[HSE06 hybrid DFT] cadmium aluminate [P-42m, tetragonal]: average volume per atom = 13.2 Å3/atom
[r2SCAN meta-GGA] TaNb5C6 [R32, rhombohedral]: average volume per atom = 13.1 Å3/atom
[PET-OMat-S (machine-learned potential)] PdIn [Pm-3m], +1.2% biaxial strain in the (110) plane: average volume per atom = 18.3 Å3/atom
[PET-OMat-S (machine-learned potential)] Ga4Al2P3As3 [Pm, monoclinic], +2.4% strain applied along the [100] axis: average volume per atom = 22.5 Å3/atom
[DFT (PBEsol)] A15 V3Pd [Pm-3n, cubic]: average volume per atom = 13.4 Å3/atom [experimental value: volume 13.96 Å³/atom (diffraction)]
[HSE06 hybrid DFT] ZnInGaSe3Te [P1, triclinic], P1 ordered phase, 50% dissimilar pairs: average volume per atom = 28.0 Å3/atom
[DFT (PBEsol)] CoNi7 [Fm-3m, cubic], -1.5% equibiaxial strain in (001): average volume per atom = 10.2 Å3/atom
[MACE-MPA-0 (machine-learned potential)] Sb3Se3O [P63/m, hexagonal]: average volume per atom = 26.9 Å3/atom
[r²SCAN+rVV10] H2Ca2O3 [P-3m1, trigonal], +1.6% strain applied along the [11-20] axis: average volume per atom = 11.9 Å3/atom
[CHGNet 0.3.0 (machine-learned potential)] MoRu4Co3 [Cmm2], at 1.5 GPa: average volume per atom = 12.9 Å3/atom
[DFT (PBEsol)] Ir3Se2Te4 [C2/m, monoclinic], +0.75% strain applied along the [100] axis: average volume per atom = 22.1 Å3/atom
[r2SCAN meta-GGA] Cu2GeP2 [I-42d, tetragonal]: average volume per atom = 16.3 Å3/atom
[HSE06 hybrid DFT] Ca2IrRhZn4 [Amm2, orthorhombic]: average volume per atom = 19.5 Å3/atom
[r²SCAN+D3(BJ)] SiCl2F3At [Cmce, orthorhombic], pressurized to 0.5 GPa: average volume per atom = 22.3 Å3/atom
[DFT (PBEsol)] VMo2Si2C5 [P3m1, trigonal]: average volume per atom = 11.4 Å3/atom
[CHGNet 0.3.0 (machine-learned potential)] Co2OS [Pmmn, orthorhombic] (remark: doubtful: it relaxed to a cell whose proportions differ from the given one's by over 8%): average volume per atom = 12.0 Å3/atom
[rVV10] TiVS4 [P-3m1, trigonal]: average volume per atom = 18.7 Å3/atom
[DFT (PBEsol)] PrVO3 [Pm-3m]: average volume per atom = 11.0 Å3/atom [experimental value: volume 11.77 Å³/atom (diffraction)]
[SevenNet-0 (machine-learned potential)] Fe6Cu3PdNi2 [P4/mmm, tetragonal]: average volume per atom = 12.0 Å3/atom
[HSE06 hybrid DFT] Hg2PoTe [P4/mmm]: average volume per atom = 29.2 Å3/atom
[r2SCAN meta-GGA] Li3MgTl4 [P-4m2, tetragonal]: average volume per atom = 23.0 Å3/atom
[r²SCAN+rVV10] GeSb4Se7 [P-3m1, trigonal]: average volume per atom = 26.3 Å3/atom
[rev-vdW-DF2] selenium monosulfide [P1, triclinic], pressurized to 3 GPa (remark: doubtful: it relaxed to a cell whose proportions differ from the given one's by over 8%): average volume per atom = 21.4 Å3/atom
[HSE06+D3(BJ)] C8H8N2O2 [C2/c, monoclinic]: average volume per atom = 9.3 Å3/atom [experimental value: volume 9.64 Å³/atom (173 K, diffraction)]